According to DFT (r2SCAN), Lu on Hf's site next to Si on Hf's site in monoclinic HfO2 [P21/c] (remark: some electrons of Lu_Hf–Si_Hf(-3) may be the host's own; some electrons of Si_Hf(-2) may be the host's own) has a binding energy (positive if they attract) (Lu_Hf(-1) + Si_Hf(-2) → Lu_Hf–Si_Hf(-3)) of -0.17 eV.
According to DFT (r2SCAN), a random alloy of (Ti0.25V0.75)2AlC [#194] has a mixing energy of 1.6 meV/atom, an interaction parameter of 0.017 eV per shared site, a density of 4.72 g/cm³ and a volume above Vegard's law of -0.5 %.
According to r²SCAN+U, the (310) surface of GeVO4 [I41md] (ending in 2 O over GeV, from the bulk band edges) has an electron affinity of 5.63 eV.
According to DFT (r2SCAN), the (11-20) face of rhombohedral Sr4IrO6 [#167] (top layer 2 Sr, then 2 O, from the bulk band edges) has an electron affinity of 2.24 eV.
At the DFT (r2SCAN) level, N on O's site next to a vacancy of O in anatase TiO2 [I41/amd] (remark: N_O–v_O(+1) is lower with its parts further apart; a level of N_O–v_O may be missing) shows a binding energy (positive if they attract) (N_O(-1) + v_O(+2) → N_O–v_O(+1)) of 0.35 eV.
At the hybrid DFT (HSE06) level, the (0001) face of rhombohedral barium zirconium borate (BaZr(BO3)2) [#167] (top layer a half layer of Ba, then BO3, from the bulk band edges) shows an electron affinity of -0.84 eV.
At the DFT (r2SCAN) level, the (110) surface of CaMg2F6 [C2/m] (ending in F over F and Mg) shows a surface energy of 0.59 J/m².
According to hybrid DFT (HSE06), a random alloy of Ni0.5Cu0.5WO4 [P2/c] has a theoretical band gap of 3.15 eV.
At the DFT (r2SCAN) level, the (101) surface of CaRu2Ge2 [I4/mmm] (ending in half a plane of Ca over Ru) shows an outer atoms move out from slab middle (Ca) of -0.33 Å.
At the r²SCAN with HSE06 band edges level, a Li-for-Mg substitution (LiMg) in monoclinic SrMgB2O5 [#14] (at the allowed chemical potentials that minimize its formation energy) (remark: further charges may be stable) shows a formation energy with Fermi level at valence band top (charge 0) of 1.47 eV and a formation energy with Fermi level at valence band top (charge -1) of 3.37 eV.
At the hybrid DFT (HSE06) level, the (101) surface of Sr2MnTeO6 [I4/m] (ending in half a plane of Mn over O, from the bulk band edges) shows an ionization potential of 3.86 eV.
At the r²SCAN+rVV10 level, the (001) face of monoclinic BaPd2Bi2 [#11] (top layer a half layer of Ba, then Bi) shows a work function of 2.07 eV.
At the DFT (r2SCAN) level, the (101) face of tetragonal BaRh2GeP [#107] (top layer a half layer of Ba, then Rh) shows a work function of 2.78 eV.
At the DFT (r2SCAN) level, the (111) face of Cu3Au-type Pd3Sn (top layer Pd3Sn, then Pd3Sn) shows a work function of 4.68 eV.
At the r²SCAN with HSE06 band edges level, a Co-for-Mg substitution (CoMg) in high-temperature clinoenstatite (magnesium metasilicate) [#15] (4e (0, 0.1, 0.25), under optimal growth conditions for forming this defect) (remark: further charges may be stable) shows a formation energy with Fermi level in mid gap of 0.48 eV.
At the DFT (r2SCAN) level, Aurivillius-phase strontium bismuth tantalate [#36] shows an energy of formation of -2.60 eV per atom.
According to r²SCAN+rVV10 on a learned potential's paths, Hg vacancy hopping in zincblende mercury telluride (path: the easiest) has a migration barrier of 0.95 eV.
According to r²SCAN with HSE06 band edges, N on S's site in Bi3In5S12 [C2/m] (site 4i at 0.19 0 0.35) (remark: further charges may be stable) has a unpaired electrons (charge +3) of 0.00, a unpaired electrons (charge +2) of 1 and a unpaired electrons (charge -1) of 0.00.
At the r²SCAN with HSE06 band edges level, an Al-for-Zr substitution (AlZr) in cubic Mg6ZrO8 [#225] (remark: further charges may be stable; The perfect crystal gains by a distortion that a defect or a carrier set off in another calculation, so it is probably unstable at 0 K, and these numbers are for the undistorted form; Its formation energy is below zero at every Fermi level, so either the crystal takes up this defect in bulk, or a competing phase that would limit it isn't listed) shows a transition level above valence band (0/-1) of 1.48 eV and a transition level below conduction band (0/-1) of 4.73 eV.
According to hybrid DFT (HSE06), S vacancy in Sr6SeS5 [C2/m] (site 4g at 0 0.33 0) (remark: further charges may be stable) has a transition level above valence band (+2/+1) of 1.70 eV, a transition level below conduction band (+2/+1) of 1.66 eV, a transition level above valence band (+1/0) of 2.84 eV and a transition level below conduction band (+1/0) of 0.51 eV.
According to DFT (r2SCAN), the (101) surface of GdZnAsO [P4/nmm] (ending in As over ZnO, from the bulk band edges) has an electron affinity of 3.49 eV.
In the lab, Si3N4 (P31c) shows a volume of 10.49 Å³/atom (diffraction). According to DFT (r2SCAN), alpha-silicon nitride has a volume of 10.4 Å³ per atom.
At the DFT (r2SCAN) level, the (011) face of orthorhombic LaY2TaO7 [#63] (top layer O, then 2 O, from the bulk band edges) shows an electron affinity of 2.10 eV.
According to r²SCAN+rVV10, CeNdO2Br2 [P4mm] (remark: 4f levels left out) has an energy above hull of 0.0 meV/atom, a density of 6.43 g/cm³ and a net moment without the 4f moments of Nd of 1 μB per formula unit.
According to hybrid DFT (HSE06), an I-for-Te substitution (ITe) in orthorhombic KNaTe [#62] (remark: further charges may be stable) has a transition level above valence band (+1/0) of 2.84 eV and a transition level below conduction band (+1/0) of 0.06 eV.
At the DFT (r2SCAN) level, the (100) face of α-Ca3Al2N4 (top layer Ca, then N) shows a surface energy of 1.14 J/m².
At the r²SCAN+rVV10 level, orthorhombic palladium diselenide (PdSe2) [#61] shows an exfoliation energy of 26.4 meV/Å², an exfoliation energy of 150 meV/atom, a layer ionisation energy of 5.61 eV and a layer electron affinity of 4.00 eV.
According to DFT (r2SCAN), the (010) surface of Sr2PO3N [Pnma] (ending in O over Sr2PON) has a filled surface states above valence top of 0.11 eV, an empty surface states below conduction bottom of 1.08 eV and a tensile surface stress averaged over directions of 1.0 N/m.
At the r²SCAN+rVV10 level, a neutral vacant Cu site (VCu) in chalcostibite copper antimony disulfide [#62] (under copper-rich conditions) shows a defect formation energy of 0.62 eV.
At the r²SCAN+rVV10 level, a random alloy of Bi2S1.5Se1.5 [#62] shows a mixing energy of 7.8 meV/atom, an interaction parameter of 0.052 eV per shared site, a density of 7.23 g/cm³ and a volume above Vegard's law of 0.4 %.
Experiment gives MoO3 (Pnma) an ionisation energy of 9.5 eV. According to hybrid DFT (HSE06), the (102) face of monoclinic beta-molybdenum trioxide (top layer O, then MoO, from the bulk band edges) has an ionization potential of 9.24 eV.
According to hybrid DFT (HSE06), the (010) surface of ZnTa2O6 [Pbcn] (ending in 2 O over Ta, from the bulk band edges) has an electron affinity of 4.48 eV.